[r²SCAN] In2Sn3S7(100) slab (P21/m, monoclinic): surface energy σ = 0.23 J/m²
[r²SCAN] CaAl9ZrO15(BO3) (P63/m): volume = 9.3 A^3/atom; vs experiment: CaAl9ZrO15(BO3) (P63): volume 9.29 Å³/atom (diffraction)
[r²SCAN] Ag2GaBSe4 (I-4, tetragonal): magnetic moment per atom = 0.00 μB/atom
[r2SCAN+rVV10] Ga2S3 (Imm2, orthorhombic): formation enthalpy = -0.81 eV/atom; vs experiment: Ga2S3 (Cc): formation enthalpy -516.3 kJ/mol (298 K)
[HSE] Ca8As5Br (I-4, tetragonal): calculated direct band gap = 2.12 eV
[HSE] SrFeSbO5 (C2/c, monoclinic): calculated band gap = 4.00 eV
[HSE] SrMg2Sb2 (P-3m1, trigonal): calculated direct band gap = 2.21 eV
[r²SCAN] Sb3AsTe3(11-20) slab (R3m, rhombohedral): E_vac − E_F = 4.71 eV
[diffusion Monte Carlo on cohesion (with LDA's fixed nodes, against r2SCAN)] CaMg2As2 (P-3m1, trigonal): DMC correction to the cohesive energy = -0.15 eV/atom
[r²SCAN] BiSc(BO3)2 (R-3, rhombohedral): average voltage vs. Li down to 1.5 V = 2.41 V, capacity for lithium uptake on discharge to 1.5 V = 216 mAh/g, relative volume change upon reaction with lithium down to 1.5 V = 33 %, share of the capacity that could be charge-compensated by complete reduction of bismuth = 100 %
[HSE] double perovskite Ba2YBiO6 (Fm-3m, cubic): calculated band gap = 3.86 eV
[the RPA on the volume (on r2SCAN's orbitals)] ThMoC2 (Pnma, orthorhombic): V_RPA = 14.13 A^3/atom
[r²SCAN] Mn2Al5(21-32) slab (P63/mmc, hexagonal): E_vac − E_F = 4.22 eV
[HSE] Gd2HgO4 (P-3m1, trigonal): max. atomic moment = 6.86 Bohr magnetons, μ_0M_s = 0.00 T, energy of the lowest non-ferromagnetic order relative to the ferromagnetic state = -2 meV per magnetic atom
[r²SCAN] Hf3ZrN (Cm, monoclinic): shear modulus G = 71 GPa, E = 181 GPa
[r2SCAN+U] CuMoO4-III (P-1, triclinic): density ρ = 5.54 g/cm³, decomposition energy (negative if stable) = -12 meV atom⁻¹
[r²SCAN] SrIr2O6 (P-31m, trigonal) (remark: the magnetic order is undecided): magnetic moment per atom = 0.00 μB/atom
[r²SCAN] CaPt4Si2 (P42/mnm, tetragonal): magnetic moment per atom = 0.00 μB/atom
[r²SCAN] Sc3Ni2Si3 (Cmcm, orthorhombic): density ρ = 4.47 g/cm³, decomposition energy (negative if stable) = -3 meV atom⁻¹, E_coh per atom = 5.33 eV/atom, N(E_F) = 0.31 per eV per atom
[r2SCAN+U] Li2CuW2O8 (P-1, triclinic): formation enthalpy = -2.09 eV/atom
[r²SCAN] Ti2O(PO4)2·2H2O (P-1, triclinic): magnetic moment per atom = 0.00 μB/atom
[r²SCAN] A15 Nb3Ge (Pm-3n), (111) surface: E_vac − E_F = 3.78 eV
[r²SCAN] TcNi (P4/mmm): density ρ = 10.54 g/cm³, decomposition energy (negative if stable) = 126 meV atom⁻¹, E_coh per atom = 5.40 eV/atom, N(E_F) = 0.92 per eV per atom
[r2SCAN+rVV10] olivine-type Cd2GeO4 (Pnma, orthorhombic): compression modulus = 121 GPa